Simulation summary

At the HSE06@PBE level, Rb3Ge3Br2ClI6 in Cm (+1.5% biaxial (001) strain at constant perpendicular cell length) shows a calculated band-gap energy of 1.1 eV. At the rev-vdW-DF2 level, HfZrTa2Se8 in P2/m (+3% biaxial strain in the (001) plane) shows a calculated band-gap energy of 0.0 eV. At the LDA level, NbWSn2S8 in Pmm2 shows a calculated band-gap energy of 0.0 eV. At the HSE06@PBE level, ordered Sn0.5Ge0.5O2 in P21/c shows a calculated band-gap energy of 2.4 eV. According to HSE06+D3(BJ), paraelectric lithium metatantalate has a calculated band-gap energy of 4.8 eV. In the lab, LiTaO3 (R3c) shows a band gap of 4.7 eV. According to LDA, Hf2ZrNb3N6 in P3m1 has a calculated band-gap energy of 0.0 eV. According to AM05, Be4La2YScO10 in P1 has a calculated band-gap energy of 4.2 eV. According to HSE06@PBE, SnS2O6 in Pa-3 has a calculated band-gap energy of 3.9 eV. At the HSE level, monoclinic triiron tetraselenide in C2/m (FM state) shows a calculated band-gap energy of 0.0 eV. When Fe3Se4 (C2/m) is measured, the band gap is 0 eV (metallic, no gap). At the GGA-PBEsol level, ordered In0.5Ga0.5N in Cm (uniaxial [001] strain of -4.5%) shows a calculated band-gap energy of 0.5 eV. As measured, In0.5Ga0.5N (alloy, wurtzite, P63mc) has a band gap of 1.75 eV (film, 295 K, optical absorption). At the MS2 level, InAgO in Cmme shows a calculated band-gap energy of 0.0 eV. According to HSE06@PBE, CdZnC4N4S4 in I-4 (uniaxial [001] strain of +2.4%) has a calculated band-gap energy of 4.8 eV. At the GGA-PBE level, Ru2RhCo in P2/m shows a calculated band-gap energy of 0.0 eV. According to LDA, RuNiGaAl in P4mm (biaxially strained by -1% in the (001) plane) has a calculated band-gap energy of 0.0 eV. At the GGA-PBEsol level, Sr2ZrHfO6 in Amm2 shows a calculated band-gap energy of 3.5 eV. According to vdW-DF-cx, ordered WS0.5Se1.5 in C2/m has a calculated band-gap energy of 1.0 eV. At the GGA-PBEsol level, a 2D form of MoSeTe shows a calculated band-gap energy of 1.4 eV. At the HSE06@PBE level, AlBN2 in P3m1 shows a calculated band-gap energy of 5.6 eV. According to r2SCAN+rVV10, PdSe2 in Pa-3 (+1.5% biaxial strain in the (001) plane) has a calculated band-gap energy of 0.0 eV. In the lab, unstrained PdSe2 (layered pentagonal, Pbca) shows a band gap of 0.49 eV (300 K, photoconductor spectral response). According to GW (G₀W₀@PBE), ZrCoBi in F-43m (-1.5% uniaxial strain along [110]) has a calculated band-gap energy of 1.2 eV. According to HSE, 2H-copper indium oxide has a calculated band-gap energy of 1.5 eV. At the HSEsol level, ordered Sn0.5Si0.5O2 in Cmmm (cell parameters taken from GeSiO4) shows a calculated band-gap energy of 5.5 eV. At the B3LYP level, rubidium hydroxide in P21/m (biaxially strained by -0.8% in the (001) plane) shows a calculated band-gap energy of 4.9 eV. At the LDA level, ordered Sn0.2Si0.8C in I-4m2 shows a calculated band-gap energy of 1.1 eV.